| Formula | Symmetry | Functional | Modulus of elasticity in shear (isotropic) [GPa] | Isotropic Young's modulus [GPa] | ν_iso | C11 [GPa] | C12 [GPa] | C13 [GPa] | lab value |
|---|---|---|---|---|---|---|---|---|---|
| rutile O2Ti | - | r²SCAN+D3 | 119 | 307 | 0.287 | 295 | 208 | 168 | shear modulus = 112.4 GPa (rutile, ultrasonic), Young's modulus = 283 GPa (rutile, ceramic), Poisson's ratio = 0.278 (rutile, single crystal, 298 K, Hill average from single-crystal constants, ultrasonic pulse), C11 = 271.43 GPa (rutile, single crystal, 298 K), C12 = 177 GPa (rutile, 298 K), C13 = 146 GPa |
| spinel ZnCr2S4 | Fd-3m | revPBE | 39.3 | 102 | 0.290 | 124 | 58.8 | 58.8 | - |
| dhcp La | - | vdW-DF3-opt2 | 17.8 | 44.0 | 0.233 | 53.6 | 19.4 | 10.6 | shear modulus = 14.3 GPa (dhcp, 300 K), Young's modulus = 36.6 GPa (dhcp, 300 K), Poisson's ratio = 0.288 (A3 (hexagonal)) |
| smithsonite (CO3Zn) | R-3c | RPBE | 38.8 | 103 | 0.325 | 191 | 94.8 | 53.9 | - |